Calculated properties

- 2H-AgGaO2 [P63/mmc]: PET-OMAD-S (machine-learned potential) K0 148 GPa [observed: AgGaO2 (delafossite, R-3m): bulk modulus = 172 GPa (powder, high-pressure X-ray diffraction)]
- Sr2HfSnO6 [C2/m]: SevenNet-0+D3(BJ) (machine-learned potential) K0 153 GPa
- NiAl2 [Fm-3m]: SevenNet-0 (machine-learned potential) K0 127 GPa
- Pb3SeTe2 [P-3m1]: PBEsol K0 48 GPa
- Ag [Fm-3m]: SevenNet-l3i5 (machine-learned potential) K0 93 GPa [observed: bulk modulus = 103.6 GPa (fcc, 298 K)]
- MgLi2SiS4 [Pmn21]: PBE K0 41 GPa
- cubic scandium fluoride: PBEsol K0 98 GPa [observed: bulk modulus = 61 GPa (290 K, neutron powder diffraction)]
- Ti3SeS2 [P-6m2]: GFN1-xTB (tight binding) K0 82 GPa
- BaSrF4 [P4/mmm]: PBE K0 58 GPa
- Mo6GaAs [Pm-3]: PET-OMAD-S (machine-learned potential) K0 236 GPa
- Ta3WMo4N4 [P4mm]: PET-MAD-S 1.6 (machine-learned potential) K0 256 GPa
- MgO [Fm-3m]: PW91 K0 139 GPa [observed: bulk modulus = 163 GPa (300 K, adiabatic)]
- MoCrO6 [Pm]: PBE+D3(BJ) K0 22 GPa
- cubic cesium lead bromide: LDA K0 25 GPa [observed: CsPbBr3 (Pnma): bulk modulus = 15.5 GPa]
- HgZn5Se2Te4 [P3m1]: Stillinger-Weber (force field) K0 59 GPa
- SiGe [P3m1]: PET-OMAD-S (machine-learned potential) K0 76 GPa
- Rb2SeBr6 [Fm-3m]: PBEsol K0 14 GPa
- cubic titanium carbide: MACE-MPA-0 (machine-learned potential) K0 275 GPa [observed: bulk modulus = 242 GPa (rock-salt)]
- α-manganese sulfide: SevenNet-l3i5 (machine-learned potential) (remark: not the ground state) K0 50 GPa [observed: bulk modulus = 72 GPa]
- ReFe3N [Pm-3m]: MACE-MPA-0 (machine-learned potential) K0 194 GPa
- Cd3SSeTe [P3m1]: r2SCAN K0 49 GPa
- B2 AlPd [Pm-3m]: PBE K0 156 GPa
- NaMgAs [P4/nmm]: PBEsol K0 35 GPa
- Fe2Co6NiSi3 [I4/mmm]: MACE-MPA-0 (machine-learned potential) K0 233 GPa
- Pt7Li [Fm-3m], constrained to the Pt7Cu lattice: GFN1-xTB (tight binding) K0 131 GPa
- Ge3C [P3m1]: LDA K0 105 GPa
- La2TiGaO6 [P4/mmm]: MACE-MPA-0 (machine-learned potential) K0 195 GPa
- CsKCdSe2 [P-4m2]: MACE-MPA-0 (machine-learned potential) K0 21 GPa
- ruthenium [Fm-3m]: r2SCAN K0 333 GPa [observed: Ru (hcp, P63/mmc): bulk modulus = 320.8 GPa]
- rock-salt InSe [Fm-3m]: PBE+D3(BJ) K0 57 GPa [observed: bulk modulus = 51.2 GPa (rock-salt, high-pressure phase, extrapolated to zero pressure, powder XRD)]
- ZrSSe [P3m1]: LDA K0 40 GPa
- Hf3Si3N8 [P-6]: PET-OMat-S (machine-learned potential) K0 153 GPa